Calculated properties

formula & space group & case & method & remark & result & observed \\
\hline
ordered Sn$_{0.1}$Ge$_{0.3}$Si$_{0.6}$ & R3m & - & GFN1-xTB (tight binding) & - & volume 23.5 Å^3/atom & - \\
Cr$_{5}$V$_{3}$ & Cmmm & - & DFT-PBEsol & - & volume 11.7 Å^3/atom & - \\
Fe$_{3}$Se$_{4}$ & C2/m & -1% uniaxial strain along [100] & PET-OMat-S (machine-learned potential) & - & volume 16.4 Å^3/atom & unstrained Fe3Se4 (C2/m): volume = 17.70 Å³/atom (diffraction) \\
Sc2MnNiO6 & P21/c & - & DFT-r2SCAN & - & formation energy from the elements -2.81 eV/atom & - \\
Rb2LiNiF6 & Fm-3m & spins alternating (111) planes & DFT-r2SCAN & - & D(E) averaged from about 0.4 eV below to about 0.4 eV above E$_{F}$ 0.272 states/eV per atom; maximum local spin moment 0.971 Bohr magnetons & - \\
VHf & Pm-3m & spins parallel & DFT (LDA) & - & D(E) averaged from about 0.4 eV below to about 0.4 eV above E$_{F}$ 2.003 states/eV per atom; spin polarization near E$_{F}$ -3.04 %; maximum local spin moment 0.653 Bohr magnetons & - \\
stannite-type SnCdCu$_{2}$S$_{4}$ & - & -1% uniaxial strain along [100] & MS0 & - & total energy per atom referenced to zero strain 0.451 meV atom⁻¹; uniaxial normal stress (compression negative) -0.456 GPa & - \\
V$_{3}$TiO$_{8}$ & Pm & +1.2% shear strain between [100] and [010] & MACE-MPA-0 (machine-learned potential) & - & total energy per atom referenced to zero strain 0.141 meV atom⁻¹; shear component of the stress tensor 0.220 GPa & - \\
Pd$_{2}$TiZrSi$_{4}$ & Pm & - & DFT-r2SCAN & - & volume 15.7 Å^3/atom & - \\
Cu$_{2}$MgSrAs$_{2}$ & P-3m1 & - & PET-MAD-S 1.6 (machine-learned potential) & - & formation energy from the elements -0.69 eV/atom & - \\
InAl5As3P3 & P3m1 & at 6 GPa & r2SCAN50 & - & volume 20.6 Å^3/atom & - \\
In$_{2}$CdS$_{4}$ & R-3m & - & r2SCAN+D3(BJ) & - & CBM effective mass 0.33 m₀ & In2CdS4 (Fd-3m): electron mass = 0.19 m_e (single crystal, density-of-states mass from Seebeck and Hall measurements) \\
Al$_{3}$AgNiCo & I4/mmm & I4/mmm order with 80% unlike pairs & DFT-PBEsol & - & volume 13.0 Å^3/atom & - \\
hexagonal La$_{2}$O$_{3}$ & - & +2% biaxial strain in the (11-20) plane, other dimensions held & PBE0@PBE & - & computed E$_{g}$ 6.40 eV & unstrained La2O3 (P-3m1): band gap = 6.0 eV \\
CoUBa$_{2}$S$_{6}$ & Fm-3m & - & AM05 & doubtful: it includes the strain energy of another functional's geometry & formation energy from the elements -1.33 eV/atom & - \\
La4Ni8AgPdSb6 & I-42m & - & DFT-r2SCAN & - & volume 19.6 Å^3/atom & - \\
Hg$_{3}$CuMg$_{2}$O$_{6}$ & C2/m & - & DFT-r2SCAN & without LO-TO splitting & maximum zone-center phonon frequency (no LO-TO splitting) 696 cm-1 & - \\
Zn$_{4}$Au$_{5}$Pd & Cmmm & - & DFT-PBEsol & - & volume 15.3 Å^3/atom & - \\
Nb$_{4}$PbSrO$_{12}$ & P2/m & - & DFT-r2SCAN & - & ⟨d$_{NN}$⟩ (Pb site, 10-fold coordination) 2.788 Å & - \\
ReF$_{6}$ & R-3 & at 4 GPa & r2SCAN+D3(BJ) & - & magnetization M 0.14 Bohr magnetons per atom & - \\
HfZrMn4 & F-43m & spins up-up-down-down & DFT-PBEsol & - & cell parameter a 6.887 Å; volumetric mass density 9.951 g cm⁻³; average nearest-neighbor distance ⟨d$_{NN}$⟩ 2.572 Å & - \\
AuPt$_{2}$ & Fd-3m & on the lattice of Pt2Cu & DFT-r2SCAN & - & D(E) averaged from about 0.2 eV below to about 0.2 eV above E$_{F}$ 0.480 states/eV per atom & - \\
Al$_{6}$InBN$_{8}$ & P3m1 & - & DFT-PBEsol & without LO-TO splitting & maximum zone-center phonon frequency (no LO-TO splitting) 1134 cm-1 & - \\
C$_{4}$H$_{3}$N$_{3}$ & Pc & +1.5% uniaxial strain along [001] & HSE06+D3 & doubtful & direction-averaged hole mass m$_{h}$ (harmonic mean) 6.335 m₀ & - \\